tetragonal bismuth oxybromide by rev-vdW-DF2 → V/N 21.3 Å³ per atom; vs experimental value: volume 20.64 Å³/atom (diffraction)
paraelectric antimony sulfoiodide by PBE+D3 → V/N 28.9 Å³ per atom; vs experimental value: volume 29.73 Å³/atom (diffraction)
MoPt (space group Pmma) by LAK → V/N 15.6 Å³ per atom
claudetite (arsenic trioxide) by DFT-r2SCAN → V/N 16.3 Å³ per atom; vs experimental value: volume 15.41 Å³/atom (diffraction)
rhenium trichloride (ReCl3) (space group R-3m) by DFT-PBE (remark: it relaxed far from the starting structure) → V/N 31.8 Å³ per atom; vs experimental value: volume 26.13 Å³/atom (diffraction)
NaBrO3 (space group P213) by SCAN → V/N 14.5 Å³ per atom; vs experimental value: volume 15.09 Å³/atom (diffraction)
orthorhombic antimony selenide by optB86b-vdW → V/N 27.5 Å³ per atom; vs experimental value: volume 27.09 Å³/atom (diffraction)
NaCl-type sodium hydride by DFT-PBE → V/N 14.1 Å³ per atom; vs experimental value: volume 14.53 Å³/atom (diffraction)
CsLaP4O12 (space group P21) by r²SCAN+D4 → V/N 16.3 Å³ per atom; vs experimental value: volume 16.23 Å³/atom (293 K, diffraction)
osmium tetroxide (OsO4) (space group C2/c) by HSEsol → V/N 17.6 Å³ per atom; vs experimental value: OsO4 (C2): volume 16.43 Å³/atom (diffraction)
D-type erbium(III) sulfide by revPBE+D3 → V/N 22.3 Å³ per atom; vs experimental value: volume 22.95 Å³/atom (diffraction)
CsSbSe2 (space group P21/c) by PBE+D3 → V/N 35.1 Å³ per atom; vs experimental value: volume 35.65 Å³/atom (diffraction)